Simulation summary

compound	symmetry	case	functional	remark	result	measured
ClNi3PY2	R3m, #160	-	MACE-MPA-0 (machine-learned potential)	doubtful: it relaxed to a cell whose proportions differ from the given one's by over 8%	single-crystal elastic constant C44 13.75 GPa	-
HfN3TaZr	P3m1, #156	-	PET-OMat-S (machine-learned potential)	-	single-crystal elastic constant C44 171.2 GPa; Poisson's ratio νH in the Hill approximation 0.312; longitudinal wave speed cL in a polycrystal 5.978 km/s; shear sound speed (polycrystalline) 3.127 km/s; elastic Debye temperature θD 461.4 K	-
GaAlNP	P3m1	-	SevenNet-l3i5 (machine-learned potential)	-	single-crystal elastic constant C44 26.75 GPa; Poisson's ratio νH in the Hill approximation 0.346; empirically predicted hardness HV 4.542 GPa; longitudinal wave speed cL in a polycrystal 5.794 km/s; shear sound speed (polycrystalline) 2.810 km/s; elastic Debye temperature θD 377.6 K	-
AlLaO6Sc2	R32, #155	-	MACE-MPA-0 (machine-learned potential)	-	single-crystal elastic constant C44 37.98 GPa	-
CHfN5V5	P3m1, #156	-	GFN1-xTB (tight binding)	-	single-crystal elastic constant C44 70.01 GPa	-
SnPb3C4	P3m1	-	MACE-MPA-0 (machine-learned potential)	-	single-crystal elastic constant C44 35.64 GPa	-
Cu3Au-type Ni3Pt	-	-	LDA	-	single-crystal elastic constant C44 158.9 GPa; largest single-site spin moment (m_max) 0.568 μB; Poisson's ratio νH in the Hill approximation 0.320; longitudinal wave speed cL in a polycrystal 5.495 km/s; shear sound speed (polycrystalline) 2.826 km/s; elastic Debye temperature θD 420.0 K	-
WSe3	P4/nmm	-	PET-MAD-S 1.6 (machine-learned potential)	-	single-crystal elastic constant C44 6.55 GPa	-
CdLi6Zn	R-3m, #166	-	MACE-MPA-0 (machine-learned potential)	-	single-crystal elastic constant C44 8.72 GPa; Poisson's ratio νH in the Hill approximation 0.277; longitudinal wave speed cL in a polycrystal 3.466 km/s; shear sound speed (polycrystalline) 1.925 km/s; elastic Debye temperature θD 244.9 K	-
AsNa3	P6_3/mmc, #194	on the lattice of Na3Sb	PBEsol	-	single-crystal elastic constant C44 6.38 GPa; Poisson's ratio νH in the Hill approximation 0.276; longitudinal wave speed cL in a polycrystal 3.088 km/s; shear sound speed (polycrystalline) 1.718 km/s; elastic Debye temperature θD 185.5 K	-
Sc2Hf2Al3	P6/mmm	-	PET-MAD-S 1.6 (machine-learned potential)	-	single-crystal elastic constant C44 59.10 GPa	-
MgO5Zn4	R-3m, #166	-	rigid-ion Morse (force field)	-	single-crystal elastic constant C44 106.1 GPa; Poisson's ratio νH in the Hill approximation 0.251; longitudinal wave speed cL in a polycrystal 7.089 km/s; shear sound speed (polycrystalline) 4.086 km/s; elastic Debye temperature θD 646.0 K	-
AlGaN3Sc	P3m1, #156	-	MACE-MPA-0+D3(BJ) (machine-learned potential)	-	single-crystal elastic constant C44 106.6 GPa; Poisson's ratio νH in the Hill approximation 0.278; longitudinal wave speed cL in a polycrystal 8.748 km/s; shear sound speed (polycrystalline) 4.852 km/s; elastic Debye temperature θD 754.5 K	-
Ti2NbTa2Si5	R3m	-	PET-OMAD-S (machine-learned potential)	-	single-crystal elastic constant C44 96.13 GPa	-
HfNbO4	R-3m, #166	-	SevenNet-l3i5 (machine-learned potential)	-	single-crystal elastic constant C44 94.83 GPa; Poisson's ratio νH in the Hill approximation 0.374; longitudinal wave speed cL in a polycrystal 6.341 km/s; shear sound speed (polycrystalline) 2.844 km/s; elastic Debye temperature θD 432.5 K	-
anti-Ruddlesden-Popper OSb2Sr4	I4/mmm, #139	-	SevenNet-0 (machine-learned potential)	-	single-crystal elastic constant C44 9.42 GPa; Poisson's ratio νH in the Hill approximation 0.327; longitudinal wave speed cL in a polycrystal 3.618 km/s; shear sound speed (polycrystalline) 1.835 km/s; elastic Debye temperature θD 195.2 K	-
Al2InP3	P3m1, #156	on the lattice of InAl2As3	PET-OMAD-S (machine-learned potential)	-	single-crystal elastic constant C44 31.20 GPa; Poisson's ratio νH in the Hill approximation 0.197; longitudinal wave speed cL in a polycrystal 5.656 km/s; shear sound speed (polycrystalline) 3.474 km/s; elastic Debye temperature θD 392.6 K	-
AsNb	I4_1md, #109	-	r2SCAN	-	single-crystal elastic constant C44 71.13 GPa; Poisson's ratio νH in the Hill approximation 0.284; longitudinal wave speed cL in a polycrystal 6.019 km/s; shear sound speed (polycrystalline) 3.307 km/s; elastic Debye temperature θD 421.9 K	Debye temperature = 450 K (Weyl semimetal phase, single crystal, calorimetric, thermal relaxation calorimetry)
TiCu	R-3m	-	EAM (force field)	doubtful: it relaxed to a cell whose proportions differ from the given one's by over 8%	single-crystal elastic constant C44 32.57 GPa; Poisson's ratio νH in the Hill approximation 0.355; longitudinal wave speed cL in a polycrystal 4.579 km/s; shear sound speed (polycrystalline) 2.171 km/s; elastic Debye temperature θD 294.7 K	Cu0.5Ti0.5 (alloy, amorphous): Debye temperature = 326 K (calorimetric, melt-spun ribbon, from low-temperature T^3 term, pulse calorimetry); TiCu (amorphous): Poisson's ratio = 0.36 (293 K)
Hg3S2Se	P3m1, #156	at 3 GPa	PET-OMat-S (machine-learned potential)	-	single-crystal elastic constant C44 12.77 GPa; Poisson's ratio νH in the Hill approximation 0.382; longitudinal wave speed cL in a polycrystal 3.239 km/s; shear sound speed (polycrystalline) 1.414 km/s; elastic Debye temperature θD 159.1 K	-
Cu	Fm-3m	-	PBE	-	single-crystal elastic constant C44 74.14 GPa; Poisson's ratio νH in the Hill approximation 0.340; longitudinal wave speed cL in a polycrystal 4.780 km/s; shear sound speed (polycrystalline) 2.351 km/s; elastic Debye temperature θD 341.5 K	C44 = 75.7 GPa (fcc), Poisson's ratio = 0.35 (fcc), longitudinal speed of sound = 4.6 km/s (commercially pure copper M2), transverse speed of sound = 2.27 km/s (298 K), Debye temperature = 345 K (0 K, from elastic constants)
In6Sb5Bi	P-4m2	-	PET-OMAD-S (machine-learned potential)	-	single-crystal elastic constant C44 28.01 GPa	-
YScV2O6	P-3m1	-	MACE-MPA-0 (machine-learned potential)	-	single-crystal elastic constant C44 73.31 GPa	-
hexagonal CdSe	-	-	PET-OMAD-S+D3(BJ) (machine-learned potential)	-	single-crystal elastic constant C44 11.45 GPa; Poisson's ratio νH in the Hill approximation 0.392; longitudinal wave speed cL in a polycrystal 3.550 km/s; shear sound speed (polycrystalline) 1.497 km/s; elastic Debye temperature θD 167.4 K	C44 = 13.2 GPa (at room temperature, on a single crystal), Poisson's ratio = 0.37, longitudinal speed of sound = 3.68 km/s (polycrystal, 295 K, ultrasonic pulse-echo), transverse speed of sound = 1540 m/s (hexagonal, class 6mm, piezoelectrically stiffened shear mode v4D), Debye temperature = 181 K
Li2O6SbTa	P4/m, #83	-	PET-OMAD-S (machine-learned potential)	-	single-crystal elastic constant C44 68.77 GPa	-
HfO6PbSr2	P4/m, #83	-	MACE-MPA-0+D3(BJ) (machine-learned potential)	-	single-crystal elastic constant C44 76.68 GPa; Poisson's ratio νH in the Hill approximation 0.265; longitudinal wave speed cL in a polycrystal 5.639 km/s; shear sound speed (polycrystalline) 3.191 km/s; elastic Debye temperature θD 434.9 K	-
In3P2Sb	P3m1, #156	-	PBE+D4	-	single-crystal elastic constant C44 21.32 GPa; Poisson's ratio νH in the Hill approximation 0.304; empirically predicted hardness HV 3.676 GPa; longitudinal wave speed cL in a polycrystal 4.126 km/s; shear sound speed (polycrystalline) 2.189 km/s; elastic Debye temperature θD 237.7 K	-
AsIn2P	P3m1, #156	-	PBEsol	-	single-crystal elastic constant C44 23.00 GPa; Poisson's ratio νH in the Hill approximation 0.295; empirically predicted hardness HV 4.261 GPa; longitudinal wave speed cL in a polycrystal 4.319 km/s; shear sound speed (polycrystalline) 2.329 km/s; elastic Debye temperature θD 258.7 K	-
BiCl6NaRb2	P4/mmm, #123	-	PET-MAD-S 1.6 (machine-learned potential)	-	single-crystal elastic constant C44 4.25 GPa	-
InGaB2N4	R3m	-	PET-OMAD-S (machine-learned potential)	-	single-crystal elastic constant C44 96.75 GPa	-
CuAu-ordered CuInTe2	-	at 2 GPa	PET-MAD-S 1.6 (machine-learned potential)	-	single-crystal elastic constant C44 25.89 GPa; Poisson's ratio νH in the Hill approximation 0.363; longitudinal wave speed cL in a polycrystal 3.590 km/s; shear sound speed (polycrystalline) 1.667 km/s; elastic Debye temperature θD 181.5 K	CuInTe2 (I-42d): longitudinal speed of sound = 3.52 km/s (at room temperature, by ultrasonic pulse-echo, on a polycrystal), transverse speed of sound = 1.85 km/s (at room temperature, by ultrasonic pulse-echo, on a polycrystal); CuInTe2 (chalcopyrite, I-42d) at ambient pressure: Debye temperature = 191 K (calorimetric, 0 K value, low-temperature specific heat); CuInTe2 (I-42d) at ambient pressure: Poisson's ratio = 0.313
wurtzite AsIn	-	-	RPBE	doubtful	single-crystal elastic constant C44 19.93 GPa; Poisson's ratio νH in the Hill approximation 0.275; empirically predicted hardness HV 3.572 GPa; longitudinal wave speed cL in a polycrystal 3.831 km/s; shear sound speed (polycrystalline) 2.135 km/s; elastic Debye temperature θD 226.9 K	AsIn (F-43m): Poisson's ratio = 0.282 (isotropic average of measured elastic constants), longitudinal speed of sound = 4.28 km/s, transverse speed of sound = 2.35 km/s; AsIn (sphalerite, F-43m): Debye temperature = 249 K (0 K); AsIn (zinc blende, F-43m): microindentation hardness = 330 kgf/mm² (20 g load, PMT-3 microhardness tester)